Computed values

Crystal, Symmetry, System, experiment, Functional, Remark, Result
La3O8, P-31m, -, -, HSE, doubtful: it includes the strain energy of another functional's geometry, E_f -1.01 eV/atom
SrCaSiO₄, "P2₁/m, No. 11", "Al dopant on a Si site (AlSi), 1 out of 4", -, revTPSS, -, net spin magnetic moment per cell 1 μB; maximum atom-resolved spin moment 0.545 μB
WGe2, I4/mmm, "Hf substituting for W, 1 in 9", -, HSE, -, substitution energy E_sub -0.91 eV
Ag₂Cu₄As₂Se₃S₅, "Cm, No. 8", -, -, MACE-MPA-0 (machine-learned potential), -, E_f -0.15 eV/atom
TaTi3Pt2Al6, P3m1, -, -, PBEsol+SOC, -, magnetization M 0.09 Bohr magnetons per atom
SrRuCoAs₂ (strontium ruthenium cobalt arsenide), "I-4m2, No. 119", "Ba dopant on a Sr site (BaSr), 1 out of 5", -, r2SCAN+SOC, -, substitution energy E_sub -0.06 eV
Hf₂Zn₂Ga intermetallic, "P4/mbm, No. 127", "(100) face, 6.4 Å thin film", -, GGA-PBEsol, -, calculated band gap 0.00 eV
La₂NiTiO₆ (lanthanum nickel titanium oxide), "R-3, No. 148", -, -, HSE, not the ground state, magnetization M 0.20 Bohr magnetons per atom
cubic BaSnO3, Pm-3m, "Lu substituting for Sn, 1 in 8", -, HISS, doubtful, net spin magnetic moment per cell 1 μB
FeNi₆Zn intermetallic, "P4/mmm, No. 123", -, -, GGA-PBEsol, -, mean density of states in a window of roughly ±0.4 eV centred on EF 0.913 states/eV per atom; spin polarization near EF -37.46 %; maximum atom-resolved spin moment 2.736 μB
Y₂SSeH₂, "P-3m1, No. 164", "(11-20) face, 7.5 Å thin film", -, GGA-PBEsol, -, electron affinity 3.20 eV
Ru₄IrPtNi₂Al₈, "Fmm2, No. 42", -, -, mBEEF, -, calculated band gap 0.00 eV
RbZn₄As₃ (rubidium zinc arsenide), "P4/mmm, No. 123", -, "band gap = 0.58 eV (polycrystal, Arrhenius fit of intrinsic resistivity above 595 K)", HSE03, -, calculated maximum bandgap in the neighbourhood of the Fermi energy 0.545 eV; calculated E_LUMO − E_HOMO 0.545 eV
BaUO₄ (barium uranium oxide), "Pbcm, No. 57", "Pb dopant on a Ba site (PbBa), 1 out of 4", -, HSE, -, "length of lattice vector a 5.765 Å; cell length b 8.097 Å; c lattice constant 8.246 Å; doped-site bond distance d_avg, averaged over the 9 nearest neighbours 2.862 Å; change in average atomic volume -0.493 %"
Hf₃S₂Te₄, "P3m1, No. 156", "I dopant on a Te site (ITe) (site 1 of 4), 1 out of 16", -, r2SCAN+SOC, -, mean density of states in a window of roughly ±0.4 eV centred on EF 0.252 states/eV per atom
U₃Ru₂RhSn₃ intermetallic, "P-6, No. 174", -, -, LDA, -, magnetization M 0.50 Bohr magnetons per atom